Experiment gives PbSnO3 (Fd-3m) a band gap of 2.8 eV (powder, UV-vis diffuse reflectance). When cubic perovskite lead metastannate (space group Pm-3m, cubic) is calculated with PBE0@PBE, the calculated minimum direct band gap is 5.057 eV.